As measured, Y2Si2O7 (P-1) has a volume of 11.89 Å³/atom (diffraction). According to r²SCAN, α-Y$_{2}$Si$_{2}$O$_{7}$ (P$\bar{1}$) has a volume of 12 Å³/atom.
According to r²SCAN, L12 Mn$_{3}$Sb has a volume of 16 Å³/atom.
At the r²SCAN level, HgCaSr$_{3}$Si (P2$_{1}$/m) shows a volume of 34 Å³/atom.
According to r²SCAN, Ti$_{4}$La$_{2}$O$_{11}$ (P6$_{3}$) has a volume of 11 Å³/atom.
At the r²SCAN level, Heusler Ru2TaGa (Fm-3m) shows a volume of 15 Å³/atom.
According to r2SCAN+rVV10, TiPtCdCuO$_{6}$ (P222$_{1}$) has a volume of 11 Å³/atom.
In experiments on GeSe (Pnma), the volume is 22.91 Å³/atom (diffraction). At the r2SCAN+rVV10 level, GeSe (P63mc) shows a volume of 25 Å³/atom.
At the r²SCAN level, NiNb$_{4}$Ge (I422) shows a volume of 16 Å³/atom.
At the r²SCAN level, Nb3Ag (Cmmm) shows a volume of 18 Å³/atom.
At the r²SCAN level, RbAg2Au3 (Cmmm) shows a volume of 22 Å³/atom.
At the r²SCAN level, Hf$_{2}$ON$_{2}$ (P1) shows a volume of 13 Å³/atom.
At the r2SCAN+rVV10 level, ordered In$_{0.75}$Ga$_{0.25}$Sb (P$\bar{4}$3m) shows a volume of 33 Å³/atom.
At the HSE06 level, NbTaAg$_{2}$O$_{6}$ (R3) shows a volume of 12 Å³/atom.
At the r2SCAN+rVV10 level, ZnInSbTe (R3m) shows a volume of 32 Å³/atom.
At the HSE06+D3 level, InSmS$_{3}$ (Pnma) shows a volume of 21 Å³/atom.
At the r2SCAN+rVV10 level, SnCdAsP (I2$_{1}$2$_{1}$2$_{1}$) shows a volume of 27 Å³/atom.
According to r2SCAN+U, NiGdO$_{2}$ (C2/m) has a volume of 16 Å³/atom.
At the r²SCAN level, Ga2Al3Ge10P5 (Pmm2) shows a volume of 22 Å³/atom.
According to r2SCAN+U, V$_{5}$O$_{6}$ (P$\bar{1}$) has a volume of 10 Å³/atom.
According to r2SCAN+rVV10, AgLa$_{3}$ (R$\bar{3}$c) has a volume of 32 Å³/atom.
According to r2SCAN+rVV10, VAg$_{3}$S$_{4}$ (P$\bar{4}$3m) has a volume of 26 Å³/atom.
At the HSE06 level, CuBe6AlSe8 (P-42m) shows a volume of 18 Å³/atom.
At the r2SCAN+rVV10 level, NOPF$_{6}$ (Pa$\bar{3}$) shows a volume of 12 Å³/atom.
According to PBEsol, Zr$_{4}$Mg$_{3}$N$_{7}$ (Cmmm) has a volume of 11 Å³/atom.
According to r²SCAN, Hf2TiPt3Zn3 (Cmcm) has a volume of 16 Å³/atom.
At the r²SCAN level, SrAlGeO$_{6}$B (P$\bar{3}$) shows a volume of 11 Å³/atom.
At the r2SCAN+rVV10 level, In2Al2SnTe4 (P-4) shows a volume of 34 Å³/atom.
At the r²SCAN level, Cu$_{2}$Ba (P6/mmm) shows a volume of 25 Å³/atom.
At the r2SCAN+rVV10 level, GeIrS (P2$_{1}$/c) shows a volume of 16 Å³/atom.
At the r²SCAN level, TiGe$_{2}$O$_{6}$ (Cmmm) shows a volume of 10 Å³/atom.
According to r²SCAN, PtCoSi (F$\bar{4}$3m) has a volume of 14 Å³/atom.
In the lab, Ag3PS4 (Pmn21) shows a volume of 21.32 Å³/atom (diffraction). According to r2SCAN+rVV10, Ag$_{3}$PS$_{4}$ (Pmn2$_{1}$) has a volume of 21 Å³/atom.